We ran DFT-PBEsol on α-nickel sulphide in P6$_3$/mmc, hexagonal (-0.75% (0001) biaxial strain) and found that its calculated band gap is 0.00 eV. When unstrained NiS (hexagonal NiAs-type, low-temperature phase, P63/mmc) is measured, the band gap is 0.15 eV (single crystal, optical reflectivity).
We ran mTASK on CsBe4Sb3 in P4/mmm and found that its calculated band gap is 0.47 eV.
We ran DD-r²SCANH on BaKP in F$\bar{4}$3m, cubic (+1.2% (110) biaxial strain) and found that its calculated band gap is 2.14 eV.
We ran DFT-r2SCAN on ordered AlP$_{0.2}$Sb$_{0.8}$ in R3m, rhombohedral (+1.5% (0001) biaxial strain) and found that its calculated band gap is 0.59 eV.
When BaSnF6 in Fm-3m (+1.6% biaxial strain in the (111) plane, other dimensions held) is calculated with GW (G0W0 from r²SCAN), the calculated band gap is 10.34 eV.
We ran PBEsol0 on BiBa$_4$Te$_2$Br in I4/mmm, tetragonal and found that its calculated band gap is 1.69 eV.
When Nb2Rh2TlSb in I-42d is calculated with MS2, the calculated band gap is 0.59 eV.
We ran DFT-HSE06 on Pt3Cu4 in R3m (+2% biaxial strain in the (0001) plane, other dimensions held) and found that its calculated band gap is 0.00 eV.
We ran HSE06+D3 on C$_3$H$_3$BrO$_2$ in Cmc2$_1$, orthorhombic (at 1 gigapascals) and found that its calculated band gap is 4.08 eV.
When PdCoFe$_{10}$ in C2/m, monoclinic (+2% [010] uniaxial strain) is calculated with DFT-HSE06, the calculated band gap is 0.00 eV.
When ordered Mg$_{0.5}$Zn$_{1.5}$PbTe$_3$ in P3m1, trigonal (in the MgHg$_2$Zn$_3$Te$_6$ lattice) is calculated with r²SCAN+D3(BJ), the calculated band gap is 0.60 eV.
We ran r²SCAN+D3(BJ)-ATM on CFN in Pmmn, orthorhombic and found that its calculated band gap is 6.11 eV.
We ran vdW-DF2 on Zn$_2$NiSc$_3$ in P$\bar{3}$m1, trigonal (at 9 gigapascals) and found that its calculated band gap is 0.00 eV.
We ran DFT-PBEsol on ZnPb$_2$Ge$_2$O$_7$ in P$\bar{4}$2$_1$m, tetragonal (in the Ca$_2$ZnGe$_2$O$_7$ lattice) and found that its calculated band gap is 1.81 eV.
We ran HISS+SOC on C$_7$H$_4$F$_2$Se in P2$_1$/m, monoclinic (at 1 gigapascals) and found that its calculated band gap is 1.87 eV.
We ran SCAN+rVV10 on CrNa$_6$S$_4$ in P6$_3$mc, hexagonal (alternating spin-up and spin-down (0001) planes) and found that its calculated band gap is 0.52 eV.